Computed values

Na₆SbBi [P6̄m2]
functional: DFT (PBE)
bulk modulus B: 18 GPa

HfZrTiN₃ [P3m1]
functional: PET-OMAD-S (machine-learned potential)
bulk modulus B: 248 GPa

InGaAlP3 [P3m1]
functional: PET-OMAD-S (machine-learned potential)
bulk modulus B: 74 GPa

TaNb₂Ru₉ [Cmmm]
functional: PET-OMat-S (machine-learned potential)
bulk modulus B: 253 GPa

In5P4As [R3m]
functional: GFN1-xTB (tight binding)
bulk modulus B: 64 GPa

rhombohedral germanium monoselenide
functional: DFT-LDA
bulk modulus B: 54 GPa
experiment: GeSe (Pnma): bulk modulus = 37.9 GPa

InGa₂As₂Sb [P3m1]
functional: MACE-MPA-0 (machine-learned potential)
bulk modulus B: 46 GPa

BaZnC2O6 [R-3m]
functional: DFT (PBEsol)
bulk modulus B: 85 GPa